Compound & Symmetry & System & experimental value & Functional & Remark & Result \\
\hline
CuSe & C2/m & - & CuSe (klockmannite (α), P63/mmc): density 5.99 g/cm³ & DFT (r2SCAN) & - & volumetric mass density 6.564 g/cc; mean nearest-neighbour distance 2.369 Å; cell parameter a 6.913 Å; lattice parameter b 3.581 Å; lattice parameter c 6.320 Å; β (conventional cell) 112.8 deg \\
thiourea (CH4N2S) & Pnma & at 6 GPa & - & HSE06+D3 & - & effective mass of electrons 1.15 m₀ \\
rhombohedral TiAl2MnO6 & R3 & - & - & DFT (PBEsol) & not the ground state & calculated E_gap 1.02 eV \\
In3PAsSb & Pm & -3.6% uniaxial strain along [100] & - & DFT (r2SCAN) & - & cell parameter a 7.319 Å; lattice parameter b 4.442 Å; lattice parameter c 10.77 Å; volumetric mass density 5.426 g/cc; mean nearest-neighbour distance 2.615 Å; shortest bond length from Sb to its first coordination sphere 2.762 Å \\
VSe & P63/mmc & +1% biaxial strain in the (0001) plane & unstrained VSe (P63/mmc): volume 16.59 Å³/atom (diffraction) & hybrid DFT (HSE06) & not the ground state & cell volume per atom 19.7 Å3/atom \\
rhombohedral SiNH6F & R3m & at 2 GPa & - & HSE06+D3 & - & calculated Eg^dir 6.570 eV; median energy of optical transitions 12.08 eV \\
triclinic C4H12I4N2 & P-1 & - & - & HSE06+D3 & - & calculated Eg^dir 2.913 eV; hole eff. mass (directional harmonic avg.) 1.353 m₀ \\
ZrIrNiSn & R3m & +2.4% uniaxial strain along [11-20] & - & DFT (LDA) & - & DOS near EF (about ±0.2 eV) 0.782 states/eV per atom; ⟨vF⟩ 3.001 10⁵ m/s \\
γ-GaSe & - & +1.5% uniaxial strain along [11-20] & unstrained GaSe (P63/mmc): volume 24.24 Å³/atom (diffraction) & r²SCAN+D3(BJ) & - & cell volume per atom 24.7 Å3/atom \\
monoclinic Pt2Ta2HfS10 & C2/m & +4.5% biaxial strain in the (001) plane, other dimensions held & - & BEEF-vdW & - & DOS near EF (about ±0.4 eV) 0.355 states/eV per atom \\
C6Cl2N2S4 & P21/c & - & - & r²SCAN+D3(BJ) & doubtful & hole eff. mass (directional harmonic avg.) 3.460 m₀ \\
6H-ZnS & - & +3% uniaxial strain along [11-20], other dimensions held & unstrained ZnS (6H, P63mc): band gap 3.84 eV & MN12-SX & - & calculated Eg^dir 2.965 eV \\
trigonal TiHf4Se8Te2 & P3m1 & - & - & LAK & - & DOS near EF (about ±0.4 eV) 0.237 states/eV per atom \\
orthorhombic Pd2Mg4YSr & Amm2 & - & - & MACE-MPA-0 (machine-learned potential) & - & cell volume per atom 23.6 Å3/atom \\
trigonal RhCs2F6 & P-3m1 & - & - & DFT (r2SCAN) & - & magnetic moment 0.11 μB/atom \\
orthorhombic Si2GeSn & Pmm2 & +3% biaxial strain in the (001) plane & - & DFT (r2SCAN) & - & cell parameter a 4.182 Å; lattice parameter b 4.203 Å; lattice parameter c 5.665 Å; volumetric mass density 4.128 g/cc; mean nearest-neighbour distance 2.486 Å; shortest bond length from Ge to its first coordination sphere 2.473 Å \\
orthorhombic NiPd2Mn3 & Imma & - & - & PET-OMat-S (machine-learned potential) & - & formation energy from the elements -0.13 eV per atom \\
SnBiTe3 & P21/m & - & - & GAM & doubtful: it includes the strain energy of another functional's geometry & formation energy from the elements -0.07 eV per atom \\
monoclinic Re2W6Cr3 & C2/m & - & - & PET-OMat-S (machine-learned potential) & - & cell volume per atom 14.9 Å3/atom \\
In7NAs3Sb3 & R3m & - & - & DFT (PBEsol) & - & DOS near EF (about ±0.4 eV) 0.126 states/eV per atom \\
CdHfF6 & R-3 & at 6 GPa & - & GW (G₀W₀@PBE) & - & calculated Eg^dir 9.117 eV \\
B2 AlIr & Pm-3m & at 4 GPa & - & DFT (PBEsol) & - & DOS near EF (about ±0.2 eV) 0.293 states/eV per atom; ⟨vF⟩ 4.320 10⁵ m/s \\
orthorhombic AlIn4P4Sb & Imm2 & - & - & SevenNet-l3i5 (machine-learned potential) & - & cell volume per atom 27.0 Å3/atom \\
tetragonal Ti4Ta3 & I4/mmm & - & - & DFT (PBEsol) & - & volumetric mass density 10.34 g/cc; mean nearest-neighbour distance 2.787 Å; cell parameter a 3.252 Å; lattice parameter c 22.32 Å; Ti-site bond length averaged over the 8 nearest neighbours 2.801 Å \\